Computed values

| compound | symmetry | system | functional | remark | top zone-centre optical mode [cm-1] | experimental value |
|---|---|---|---|---|---|---|
| WAl$_{3}$ | I4/mmm, No. 139 | - | DFT-PBEsol | without LO-TO splitting | 374 | - |
| zincblende CdS | F$\bar{4}$3m, No. 216 | - | DFT-PBE | without LO-TO splitting | 218 | CdS (F-43m): highest zone-centre phonon = 246 cm⁻¹ (film, 4.1 nm, 100 K, in situ resonant Raman) |
| GeC | P3m1 | -4.5% biaxial strain in the (0001) plane | MACE-MPA-0 (machine-learned potential) | without LO-TO splitting | 726 | - |
| KLaHf$_{2}$Se$_{6}$ | P4/mmm, No. 123 | - | DFT-PBEsol | without LO-TO splitting | 271 | - |